{"compound": "N1 Zr1", "space_group": "P63/mmc", "method": "PBE", "remark": "doubtful", "average electron speed at the Fermi level [10⁵ m/s]": 4.602}
{"compound": "Ir1 O4 Rh1", "space_group": "Cmmm", "method": "r2SCAN", "N(E) within ~0.2 eV of E_F [states/eV per atom]": 0.501}
{"compound": "Nb1 Se4 Ti1", "space_group": "Pmn21", "method": "MACE-MPA-0 (machine-learned potential)", "VRH shear modulus G [GPa]": 42.33, "VRH Young's modulus [GPa]": 99.44, "Hill-averaged Poisson ratio": 0.174, "longitudinal acoustic velocity (polycrystalline average) [km/s]": 4.329, "transverse acoustic velocity v_T in polycrystalline form [km/s]": 2.719, "elastic Debye temperature θ_D [K]": 317.7}
{"compound": "La1 Nb2 O8 Y1", "space_group": "C2", "method": "HSE06@PBE", "calculated E_g (direct) [eV]": 5.764}
{"compound": "Nb", "observed": "bulk modulus 169 GPa (bcc)", "method": "PBE", "bulk modulus [GPa]": 169}
{"compound": "cubic Cs2NaFeF6", "observed": "a = 8.739 Å (cubic elpasolite, high-pressure form)", "method": "PBE", "D_calc [g cm⁻³]": 4.361, "mean distance to the closest neighbouring atom [Å]": 2.265, "lattice parameter a [Å]": 8.873, "average Cs-site bond length (12 nearest neighbors) [Å]": 3.146}
{"compound": "O2 Ti1", "space_group": "P3221", "system": "fixed GeO2 cell", "observed": "unstrained O2 Ti1 (phase not stated): band gap 3.05 eV (above 800 K)", "method": "HSE06", "calculated E_gap [eV]": 5.20}
{"compound": "Cd1 P1 Te3", "space_group": "C2/m", "method": "PBE+D3(BJ)", "formation energy [eV atom⁻¹]": -0.03}